LiSbF₆ (space group P4₂/m, no. 84)
functional: PBE
theoretical minimum direct band gap: 5.13 eV

LuCuS₂ (space group P6₃mc, no. 186)
functional: HSEsol
theoretical minimum direct band gap: 3.13 eV
ρ: 6.54 g/cm^3
E_hull (compound itself excluded from the hull): -15 meV/atom

LaWN3 (space group R3c)
functional: HSE06
theoretical minimum direct band gap: 2.19 eV
experiment: smallest direct gap = 2.2 eV (powder)

Tl₄(OCN)Cl₃ (space group R3m, no. 160)
functional: HSE06
theoretical minimum direct band gap: 3.24 eV

Cs₂ZnHfTe₄ (space group I4̄2m, no. 121)
functional: PBE
theoretical minimum direct band gap: 1.98 eV

chalcopyrite MgSiAs₂
functional: HSE06
theoretical minimum direct band gap: 1.81 eV
experiment: optical gap = 1.83 eV (at an unstated temperature)

ThMoTe2O9 (space group C2/c)
functional: HSE06
theoretical minimum direct band gap: 4.44 eV

NiPt₃O₆ (space group Cmmm, no. 65)
functional: r2SCAN
theoretical minimum direct band gap: 0.50 eV

NiAs-type MnSe
functional: HSE06
theoretical minimum direct band gap: 2.63 eV
experiment: MnSe (F-43m): band gap = 3.4 eV (film)

gamma-P3N5 (space group Imm2)
functional: HSE06
theoretical minimum direct band gap: 4.82 eV

Tl₂MoO₄ (space group C2, no. 5)
functional: HSE06
theoretical minimum direct band gap: 4.30 eV

NaFeS₂ (space group P1, no. 1)
functional: r²SCAN+rVV10
theoretical minimum direct band gap: 0.92 eV

Na₂MnZrSe₄ (space group I4̄, no. 82)
functional: r2SCAN
theoretical minimum direct band gap: 2.52 eV

CsScHfO₄ (space group I4̄, no. 82)
functional: HSE06
theoretical minimum direct band gap: 5.41 eV

NaLaHf₂O₆ (space group R3, no. 146)
functional: HSE06
theoretical minimum direct band gap: 5.74 eV

AgBiSe₂ (space group P6₃mc, no. 186)
functional: HSE06
theoretical minimum direct band gap: 1.23 eV

ordered ZnTe₀.₂₅S₀.₇₅ (space group P4̄3m, no. 215)
functional: HSE06
theoretical minimum direct band gap: 2.30 eV

LiErMg3O5 (space group Imm2)
functional: HSE06
remark: 4f levels left out
theoretical minimum direct band gap: 5.90 eV

ordered RuBr₂.₅Cl₆.₅ (space group P1, no. 1)
functional: r²SCAN+rVV10
theoretical minimum direct band gap: 0.69 eV

FeAsO₄ (space group F4̄3m, no. 216)
functional: r²SCAN+U
theoretical minimum direct band gap: 3.41 eV

ordered IrSeBr₀.₅Cl₀.₅ (space group P2/m, no. 10)
functional: HSE06
theoretical minimum direct band gap: 2.20 eV

Pr2CuGaO6 (space group P21/c)
functional: HSE06
remark: 4f levels left out
theoretical minimum direct band gap: 2.16 eV

NaCuSnS3 (space group Cmcm)
functional: HSE06
theoretical minimum direct band gap: 0.49 eV

Be2AsO2 (space group P3)
functional: HSE06
theoretical minimum direct band gap: 2.29 eV

KIO₄ (space group I4₁/a, no. 88)
functional: HSE06
theoretical minimum direct band gap: 4.61 eV
ρ: 3.56 g/cm^3
experiment: density = 3.618 g/cm³ (tetragonal, H0_4)

KSbTe₂ (space group C2/c, no. 15)
functional: r²SCANh
theoretical minimum direct band gap: 1.66 eV
ρ: 4.23 g/cm^3

CsCrS2 (space group P-1)
functional: HSE06
theoretical minimum direct band gap: 1.49 eV

Pd₂S₃Cl (space group C2/m, no. 12)
functional: HSE06
theoretical minimum direct band gap: 1.27 eV

WTeSe (space group P6₃mc, no. 186)
functional: HSE06
theoretical minimum direct band gap: 1.71 eV

Tl₂HgSe₄ (space group Cmc2₁, no. 36)
functional: HSE06
theoretical minimum direct band gap: 0.73 eV

RbMnO₂ (space group C2/m, no. 12)
functional: r²SCAN+U+rVV10
theoretical minimum direct band gap: 2.50 eV

Cs3AuSn4 (space group Imm2)
functional: HSE06
theoretical minimum direct band gap: 1.22 eV